Computed values

La-Pt-Al-Sn compound La7Pt28Al19Sn2 [P1], close dopant pair
functional: r2SCAN
shortest distance between the two Sn atoms: 3.336 Å

ZnTa2O6 (zinc tantalate) [C2]
functional: PBEsol
remark: doubtful
mean electron mass: 1.02 m_e

rubidium lithium yttrium chloride RbLi2YCl6 [R-3]
functional: HSE06
calculated widest gap near the Fermi level: 6.733 eV
calculated gap between filled and empty levels: 6.733 eV

ThNF [R-3m], (10-10) surface, 5.7 Å film
functional: HSE06
calculated band gap: 1.72 eV
expt.: bulk ThNF (R-3m): band gap 3.0 eV (approximate experimental value)

TiAl (titanium aluminide) [I4_1/amd]
functional: PET-MAD-S 1.6 (machine-learned potential)
energy of formation: -0.38 eV/atom
expt.: TiAl (δ): formation enthalpy -73.9 kJ/mol

InSb (indium antimonide), (110) slab, t ≈ 8 Å, outermost Sb atoms replaced with N
functional: SCAN+rVV10
density of states within about 0.2 eV of the Fermi level: 0.795 states/eV per atom

barium gallium bismuth antimonide Ba6GaBiSb [P-6]
functional: r2SCAN
energy of formation: -0.79 eV/atom

Ti-Nb-Mo compound TiNbMo [P3m1], (11-20) surface, 4.5 Å thick film
functional: r2SCAN
work function: 4.41 eV

Al5NAs4 [Cm], neutral Al vacancy (site 1 of 5), 30-atom cell
functional: HSE06
remark: doubtful: the moment doesn't fit the electron count, so bands are partly filled on this k-mesh
calculated widest gap near the Fermi level: 0.341 eV
calculated gap between filled and empty levels: 0.000 eV
net spin moment of the cell: 1.5 μB
largest spin moment on one atom: 0.345 μB

Mn-Fe compound MnFe8 [I4/mmm]
functional: r2SCAN
density of states within about 0.2 eV of the Fermi level: 0.490 states/eV per atom
spin polarisation near the Fermi level: 5.65 %
largest spin moment on one atom: 2.530 μB

SrIr2Ge2 [I4/mmm]
functional: HISS
calculated band gap: 0.00 eV

gallium aluminum arsenide Ga2AlAs3 [R3], Ge-on-Al substitution (Ge_Al) (site 1 of 2), on 1 of 8 sublattice sites
functional: DD-PBE0
remark: doubtful
net spin moment of the cell: 1 μB

KCuF3 [Pm-3m], Cl substituting for F, 4.17% Cl
functional: r2SCAN
density of states within about 0.4 eV of the Fermi level: 0.337 states/eV per atom

technetium silicide TcSi [P2_13], Pb-on-Si substitution (Pb_Si), on 1 of 16 sublattice sites
functional: HSE06
density of states within about 0.4 eV of the Fermi level: 0.481 states/eV per atom

Fe-Pt compound FePt6 [Immm]
functional: MS-PBEl
density of states within about 0.4 eV of the Fermi level: 1.112 states/eV per atom
spin polarisation near the Fermi level: -2.63 %
largest spin moment on one atom: 3.273 μB

SrMg2P2O8 [P-3]
functional: rMS-RPBEl
calculated band gap: 5.67 eV

Co (cobalt) [P6/mmm], (0001) surface, 6.4 Å thick film
functional: r2SCAN
surface energy: 2.75 J/m2
expt.: Co (Fm-3m): mean surface energy 2.282 J/m² (high temperature, near melting point)

Sc-Hf-Rh-Co compound ScHfRhCo [F-43m], (110) surface, 11.2 Å thick film
functional: r2SCAN
mean distance to the nearest neighbour: 2.693 Å
distance between the film's outermost nuclei: 9.304 Å
shortest distance between two atoms: 2.596 Å

Y8Si3PTe4 [R-3m]
functional: LDA
density of states within about 0.4 eV of the Fermi level: 0.237 states/eV per atom

barium strontium magnesium arsenide Ba2SrMg2As4 [C2/m]
functional: PET-OMat-S (machine-learned potential)
shear modulus (Hill average): 23.63 GPa
Young's modulus (Hill average): 58.94 GPa
highest zone-centre vibration of the computed cell: 259.0 cm⁻¹
energy of mixing from Ba3Mg2As4 and Sr3Mg2As4 in the C2/m structure: -10.66 meV/atom
Poisson's ratio (Hill average): 0.247
longitudinal speed of sound in a polycrystal: 3.952 km/s

La-Y-Ag compound La2YAg [C2/m], neutral native Ag interstitial (Ag_i), periodic cell with 32 atoms
functional: HSE06
density of states within about 0.4 eV of the Fermi level: 0.927 states/eV per atom

Co-Pt-Cu compound Co2Pt3Cu7 [Cmmm]
functional: HSE06
remark: doubtful: it includes the strain energy of another functional's geometry
energy of mixing from Co5Cu7 and Pt5Cu7 in the Cmmm structure: -117.0 meV/atom

(110)-oriented Ga2NP surface [Pmc2_1], 12.1 Å thick film
functional: r2SCAN+D3(BJ)-ATM
ionization energy: 5.49 eV

AlB2-type yttrium diboride, Na-on-Y substitution (Na_Y), on 1 of 8 sublattice sites
functional: r2SCAN+D3(BJ)-ATM+SOC
density of states within about 0.4 eV of the Fermi level: 0.248 states/eV per atom